Compound & Space group & System & Theory & Theoretical bandgap energy [eV] & measured \\
\hline
Sc5Sb3 & Pnma & - & r²SCAN+rVV10 & 0.00 & - \\
YAlO3 & Pnma & - & DFT-HSE06 & 7.36 & - \\
PdSe & P42/m & - & r²SCAN+rVV10 & 0.00 & band gap = 0.2 eV (B34, polycrystal, thermal gap, n-type) \\
Tl2Hg3S4 & C2/c & - & r²SCAN+rVV10 & 1.77 & optical gap = 2.05 eV (at an unstated temperature) \\
Sb2Se2Te & R-3m & - & DFT-HSE06 & 0.79 & - \\
Sr3W2O9 & C2/c & - & r²SCANh & 4.17 & - \\
Bi4P2Te3 & P-3m1 & - & DFT-HSE06 & 0.39 & - \\
Cl9NW2 & P2_1/c & start: HSE06 & G0W0@HSE06 with spin-orbit coupling & 3.15 & - \\
Ca2CdS4Zn & I-42m & - & DFT-HSE06 & 3.14 & - \\
Hf3N2 & P6_3mc & - & r²SCAN+rVV10 & 0.00 & - \\
CeIr2 & Fd-3m & - & DFT-PBEsol & 0.00 & band gap = 0 eV (a metal, no gap) \\
potassium tungstate & C2/m & - & DFT-HSE06 & 6.20 & - \\
CaGe8Mg15N32Si8 & P1 & - & r²SCANh & 3.79 & - \\
AgCd2GaS2Se2 & Cm & - & DD-r²SCANH with spin-orbit coupling & 1.21 & - \\
barium metatantalate & Fm-3m & - & DFT-HSE06 & 3.45 & BaTa2O6 (orthorhombic): band gap = 4.1 eV \\
Cd2CuGaTe4 & I-42m & - & HSEsol & 1.34 & - \\
Mg3ZnFe4P16O48 & P2 & - & r²SCAN+U & 3.73 & - \\
double perovskite strontium aluminum niobate & - & - & DD-r²SCANH with spin-orbit coupling & 5.45 & - \\
lanthanum formate & R3m & - & DD-r²SCANH with spin-orbit coupling & 8.10 & - \\
KLiO5Si2 & P2_1 & - & DD-r²SCANH & 9.24 & - \\
Hf2N3Ti & I4/mmm & - & DFT-r2SCAN & 0.00 & - \\
Cl2Hg2O2Sr & P2_1/c & - & an optimally tuned hybrid with spin-orbit coupling & 3.54 & - \\
BiSSbTe2 & R3m & - & optB86b-vdW & 0.19 & - \\
gadolinium iodide & C2/m & - & r²SCAN+rVV10 & 2.55 & - \\